| Crystal | Symmetry | experimental value | Functional | Remark | ω_max(Γ) [cm^-1] |
|---|---|---|---|---|---|
| monoclinic SrPb2O2Se | P21/m, No. 11 | - | r2SCAN | without LO-TO splitting | 522 |
| Mn2Mo3O8 | P63mc | - | r2SCAN+U | without LO-TO splitting | 825 |
| CoInTiS3 | P21/m | - | r2SCAN | without LO-TO splitting | 377 |
| triclinic copper titanate | P-1, No. 2 | - | r2SCAN | without LO-TO splitting | 734 |
| trigonal Ba3SrBi2O9 | P-3m1, No. 164 | - | r2SCAN | has imaginary modes; without LO-TO splitting | 712 |
| monoclinic RbCr(C2O4)2·2H2O | C2/m, No. 12 | - | r2SCAN+U | without LO-TO splitting | 3206 |
| wurtz-kesterite Li2ZnSnS4 | - | - | r2SCAN | without LO-TO splitting | 390 |
| rhombohedral Tl3AsS3 | R3m, No. 160 | highest zone-centre phonon 357 cm⁻¹ (powder, 77 K, infrared absorption) | r2SCAN+rVV10 | without LO-TO splitting | 355 |
| orthorhombic BiCuSCl2 | Cmcm, No. 63 | - | r2SCAN | has imaginary modes; without LO-TO splitting | 315 |
| orthorhombic SrSn2F11 | Cmmm, No. 65 | - | r2SCAN | has imaginary modes; without LO-TO splitting | 614 |
| orthorhombic Mg2NiO3 | Immm, No. 71 | - | PBEsol+U | without LO-TO splitting | 502 |
| gamma-sodium tetrafluoroberyllate | - | - | r2SCAN | without LO-TO splitting | 861 |